Within PET-OMAD-S (machine-learned potential), Mo4AlC3 in P63/mmc (+1.5% uniaxial strain along [11-20]) is found to have an energy relative to the unstrained cell of 1.799 meV/atom and a uniaxial stress, positive in tension of 3.354 GPa.
Within RPBE, Ba2SrZr3O9 in P-3m1 is found to have a volume of 15 Å³ per atom.
Within PBE+D3(BJ), NbTe2 in P63/mmc is found to have a density of states within about 0.2 eV of the Fermi level of 0.813 states/eV per atom.
Within DFT-PBEsol, 2H-copper gallium oxide (remark: without LO-TO splitting) is found to have a highest zone-center phonon of 749 cm⁻¹. In experiments on CuGaO2 (rhombohedral delafossite, R-3m), the highest zone-centre phonon is 729 cm⁻¹ (Raman spectroscopy).
Within GFN1-xTB (tight binding), a two-dimensional structure of zirconium disulfide (ZrS2) (+2.4% uniaxial strain in its plane, at right angles to a shortest lattice vector) (remark: without LO-TO splitting) is found to have a highest zone-center phonon of 277 cm⁻¹.
zirconium nitride (ZrN) in P63/mmc (+1% uniaxial strain along [0001]) was studied in rev-vdW-DF2, where its density of states within about 0.2 eV of the Fermi level equals 0.282 states/eV per atom, its energy relative to the unstrained cell equals 1.885 meV/atom and its uniaxial stress, positive in tension equals 4.636 GPa.
Within DFT-PBE, Mg2TiSiO6 in R3 (-1% uniaxial strain along [1-100]) is found to have a hole mass (harmonic mean over directions) of 1.592 m_e, an energy relative to the unstrained cell of 0.932 meV/atom and a uniaxial stress, positive in tension of -2.847 GPa.
Within PET-OMat-S+D3(BJ) (machine-learned potential), In2PAs in P3m1 (+3% biaxial strain in the (0001) plane) (remark: without LO-TO splitting) is found to have a highest zone-center phonon of 307 cm⁻¹.